Co3Au [Pm-3m, cubic], +1.5% [111] uniaxial strain by DFT-PBE → magnetization M 1.3 Bohr magnetons per atom
RbAgF3 [Pm-3m, cubic], relaxed from Pm-3m by DFT-PBE → ν_VRH 0.338, longitudinal sound velocity v_l (polycrystalline) 4.199 km/s, v_t (polycrystal) 2.076 km/s, Debye temperature (elastic) 266.8 K
Cs2MnSnTe4 [Fddd, orthorhombic], +2.4% [010] uniaxial strain by DFT-PBE → magnetization M 0.6 Bohr magnetons per atom
TaTi2Co8Ni [Pmm2] by MACE-MPA-0 (machine-learned potential) → lowest zone-center optical phonon frequency (negative if imaginary) 100.0 cm⁻¹
YOBiS2 [P4/nmm, tetragonal] by r2SCAN+D3(BJ) → formation enthalpy -2.0 eV atom⁻¹
W4SeS7 [Cm], -2.4% biaxial strain in the (100) plane, other dimensions held by DFT-PBE (remark: doubtful) → electron band mass 0.42 m_0
FeB [Pnma, orthorhombic] by vdW-DF-cx → D(E) averaged from about 0.2 eV below to about 0.2 eV above E_F 0.784 states/eV per atom, spin polarization ratio near the Fermi energy -76.33 %, maximum local spin moment 1.131 μB; vs lab value: ordered moment 1.1 μB (for Fe, 4 K, magnetisation)
Al3P3As8 [P-6, hexagonal] by PET-OMat-S (machine-learned potential) → elastic tensor component C11 18.02 GPa, elastic tensor component C12 31.78 GPa, elastic tensor component C13 21.50 GPa, elastic tensor component C33 54.79 GPa, elastic tensor component C44 -9.79 GPa
CaPbPI [Pmm2] by vdW-DF-cx → average volume per atom 40 Å^3/atom
TiNb4C2N3 [R-3m], at 2.5 GPa by DFT-PBEsol → average volume per atom 10 Å^3/atom
Cd2Zn2S3Te [P3m1] by PET-OMat-S (machine-learned potential) → formation enthalpy -0.6 eV atom⁻¹
HfSnC2 [Cm, monoclinic], strained +1.5% in shear between [010] and [001] by PET-OMAD-S+D3(BJ) (machine-learned potential) → E_strain 0.774 meV/atom, σ_shear 1.067 GPa